Computed values

1. Tl2HgSnTe4(110) surface (I-42m): HSE06, as a correction to r2SCAN+rVV10 (remark: about 0.9 eV more on a face of like energy) ionisation energy by HSE06 4.33 eV, electron affinity by HSE06 3.87 eV
2. scheelite-type sodium periodate: HSE06 calculated band gap 4.10 eV
3. Bi2TeS2 (R3m): r2SCANh net moment 0.00 μB/atom
4. Hf15PtC8N8 (P1): r2SCAN energy of formation -1.40 eV/atom
5. SnIrO4 (Cmmm): r2SCAN elongation of the equilibrium shape 1.03, flatness of the equilibrium shape 1.42, share of the equilibrium shape on its main form of face 31 %, mean surface energy of the equilibrium shape 1.631 J/m², formation energy of a 5 nm particle -1.163 eV per atom, sphericity of the equilibrium shape 0.92
6. NbSeOF7(120) surface (Pnma): r2SCAN+rVV10 (remark: perhaps lowered by a distortion) surface energy 0.17 J/m2
7. delafossite LaCuO2 (R-3m): r2SCAN electronic permittivity by r2SCAN 4.57
8. Al8Ge (I4/mmm), interstitial F atom (F(i)): r2SCAN volume that one added F atom takes up 16.7 Å³, change of the cell's net moment with one F atom added 0.00 μB
9. Mg3HgTe4 (P-43m), neutral Te vacancy defect (VTe): r2SCAN+rVV10 change of the net moment by a vacancy 0.00 μB
10. Y2PdZn16(0001) surface (R3m): r2SCAN (remark: on the YZn3 side of (0001), C next to Y, H to Y and Zn) barrier to splitting adsorbed CH4 in r2SCAN 1.30 eV, barrier to splitting gaseous CH4 in r2SCAN 1.093 eV, transition-state energy for splitting CH4 in r2SCAN 1.09 eV
11. CoIr3 (P4/mmm): r2SCAN net moment 0.51 μB/atom
12. rhombohedral LaGaO3 (R-3c), (11-20) surface: band alignment in G0W0 (on r2SCAN's bands) (remark: about 1.1 eV less on a face of like energy) ionisation energy by G0W0 at the most stable face 7.89 eV, electron affinity by G0W0 1.84 eV
13. Ni5SbTe2 (I4/mmm): PBEsol volume 16.4 Å³/atom
14. YIn2Sn (P4/mmm): r2SCAN mean energy of a set of vacancies 0.55 eV
15. KCuO (I4/mmm), neutral O vacancy defect (VO): r2SCAN change of the net moment by a vacancy 0.00 μB
16. TiIr (Pm-3m), (111) surface: r2SCAN+rVV10 work function 3.77 eV
17. Sc4P3Te(01-15) surface (R-3m): r2SCAN surface energy 0.92 J/m2
18. BiSc3S6(20-1) surface (P21/m): band alignment in G0W0 (on r2SCAN's bands) (remark: about 0.5 eV less on a face of like energy) limiting barrier from silicon by G0W0 0.58 eV
19. La2Ir3Sn5(010) surface (Ibam): r2SCAN (remark: on (010), O next to La, H to Ir and La) barrier to splitting adsorbed H2O in r2SCAN 0.47 eV, transition-state energy for splitting H2O in r2SCAN -0.31 eV
20. CsAuTe (Pmma): r2SCAN+rVV10 volume 38.9 Å³/atom; vs measured: volume 39.55 Å³/atom (diffraction)
21. K2NaAu4 (R-3m): r2SCAN+rVV10 volume 31.2 Å³/atom
22. InAsSe (Pnma): r2SCAN+rVV10 exfoliation energy 21.8 meV/Å², depth of a free layer's highest filled level below the vacuum's 5.563 eV, net moment of a free layer 0 μB per nm², calculated excess of a free layer's least direct gap over its band gap 0.00 eV, calculated excess of a free layer's band gap over the crystal's 0.50 eV
23. Cr2O(PO4) (C2/c), (10-1) surface: r2SCAN+U+rVV10 surface energy 1.17 J/m2
24. thortveitite (Sc2Si2O7) (C2/m): r2SCAN electronic permittivity by r2SCAN 3.33